DFT results

| Compound | Space group | observed | Method | Atomic volume [Å³ per atom] |
|---|---|---|---|---|
| TmO₂H₂Cl | P2₁/m, monoclinic | volume 11.73 Å³/atom (140 K, diffraction) | vdW-DF-cx | 11.2 |
| TiBeBaO₄ | P3, trigonal | - | r²SCAN+rVV10 | 13.7 |
| PbPo6Te2 | R-3 | - | DFT-r2SCAN | 36.1 |
| AlGa₃In | I4mm, tetragonal | - | DFT-r2SCAN | 20.3 |